DFT results

MoReSe3Te [P3m1, #156], at a pressure of 1.5 GPa by rev-vdW-DF2 => magnetic moment per atom 0.1 μ_B/atom
Y2TiAlO6 [Fm-3m, #225] by PBE => magnetic moment per atom 0.1 μ_B/atom
Ca3PtVO6 [R-3c] by PBE+U => magnetic moment per atom 0.0 μ_B/atom
SrMnO3 [P63/mmc, #194] by HSE06 => magnetic moment per atom 0.6 μ_B/atom
FeCoPtNi [Pmm2, #25], +1.6% uniaxial deformation along [010], cell otherwise fixed by PBE => magnetic moment per atom 1.4 μ_B/atom [lab value: unstrained Fe0.25Co0.25Ni0.25Pt0.25 (alloy, Fm-3m): saturation moment per atom 1.464 μB (magnetization isotherm at 50 K)]
Co5Ag6Cu [P3m1, #156] by PBEsol => magnetic moment per atom 0.7 μ_B/atom
LuCo4B4 [P42/nmc, #137] by PBE => magnetic moment per atom 0.0 μ_B/atom
ordered W0.5Mo0.5Co3 [P-6m2, #187], ε_[11-20] = +1%, uniaxial by vdW-DF2 => magnetic moment per atom 0.2 μ_B/atom
L10 PtMn by optB86b-vdW => magnetic moment per atom 0.0 μ_B/atom
Na4CuMnF8 [P4/mmm] by PBE+U => magnetic moment per atom 0.4 μ_B/atom
CoAu2Cu [C2/m, #12], +2% equibiaxial strain in (100) by RPBE => magnetic moment per atom 0.5 μ_B/atom
Cs4Ni2O5 [C2/c, #15] by r²SCAN => magnetic moment per atom 0.0 μ_B/atom